## Zn2As2O7 in C2/m, (110) surface
r2SCAN+rVV10 results
ionization energy: 7.90 eV

## β-GaSe
rev-vdW-DF2 results
volume: 25.1 Å³/atom
expt.: volume = 24.13 Å³/atom (diffraction)

## Sc3TaN4 in Cmmm
DFT-r2SCAN results
surface energy of the lowest termination of the easiest face at the N-rich limit: 1.35 J/m²

## CdGa10O16 in R3m
DFT-r2SCAN results
formation energy: -1.98 eV/atom

## tetragonal ZrNbN in P4/nmm, no. 129, (110) surface
DFT-r2SCAN results
surface energy: 1.90 J/m2

## cubic perovskite SrTaO3
r2SCAN+rVV10 results
density: 8.08 g/cm³
energy above competing phases: 69 meV/atom
cohesive energy: 6.95 eV/atom
states at Fermi level: 0.22 per eV per atom

## cubic Hg2Ru2O7 in Fd-3m, no. 227
DFT-r2SCAN results
volume: 12.2 Å³/atom
expt.: volume = 12.06 Å³/atom (293 K, diffraction)

## wurtsalt ZnZrN2 in P3m1
mBJ results
computed excess of the least direct gap over the band gap in mBJ: 0.59 eV

## monoclinic Y2O2(O2) in C2/m, no. 12, (11-1) surface
the study of adsorption in HSE06+D4 (starting from r2SCAN's structures) results
adsorption energy of OH by HSE06+D4: 1.40 eV

## monoclinic Nd5Te7 in C2/m, no. 12
r2SCAN+rVV10 results
remark: 4f moments left out
net magnetic moment: 0.00 μB/atom

## orthorhombic MgNiAl4 in Pmma, no. 51, (012) surface, spin polarization neglected
DFT-r2SCAN results
surface energy: 1.11 J/m2

## monoclinic Cu2Hg3S4 in C2/c, no. 15
r2SCAN+rVV10 results
bulk modulus: 49 GPa

## orthorhombic LiCaAs in Pnma, no. 62, interstitial H (H_i)
r2SCAN+rVV10, against HSE06's band edges results
defect's deepest level, from the nearer band edge: 0.46 eV
defect's donor level, below the conduction-band bottom: 1.34 eV
defect's acceptor level, above the valence-band top: 0.46 eV
formation energy of interstitial H⁺ at the valence-band top: 1.08 eV

## cubic In7AlSb8 in F-43m, no. 216
HSE06 with spin-orbit coupling where it matters, at 300 K results
density-of-states mass of the holes in HSE06: 0.52 mₑ

## Ru5ZnSi4 in P4/mmm
DFT-r2SCAN results
density: 9.03 g/cm³
energy above competing phases: 5 meV/atom
cohesive energy: 5.74 eV/atom
states at Fermi level: 0.31 per eV per atom

## tetragonal In2AsP in P-4m2, no. 115, interstitial S (S_i)
r2SCAN+rVV10 results
binding energy of one added S atom: -0.99 eV
volume that one added S atom takes up: 22.1 Å³
change of the cell's net moment with one S atom added: 0.00 μB

## orthorhombic Ca3Pd6Bi5 in Pmmn, no. 59, (201) surface
DFT-r2SCAN results
surface energy: 0.69 J/m2

## orthorhombic Ba15PdHf16O48 in Imm2, no. 44
DFT-PBEsol results
formation energy: -3.33 eV/atom

## orthorhombic Ag2GeTe2Se in Imm2, no. 44, (100) surface
r2SCAN+rVV10 results
surface energy: 0.30 J/m2

## CuMg7Sc16O32 in P-43m
r2SCAN0 results
density: 3.68 g/cm³
energy above competing phases: 62 meV/atom

## stannite Cu2ZnSiTe4 in I-42m
DFT-HSE06 results
net magnetic moment: 0.00 μB/atom

## monoclinic Zn15Si17As16P16 in C2, no. 5, spin polarization neglected
r2SCANh results
computed band gap: 0.66 eV

## orthorhombic BiMg2O2(AsO4) in Cmcm, no. 63
r2SCAN+rVV10 results
computed band gap: 4.05 eV

## orthorhombic Cu8CoV7O32 in Fmm2, no. 42
r2SCAN+U+rVV10 results
formation energy: -1.36 eV/atom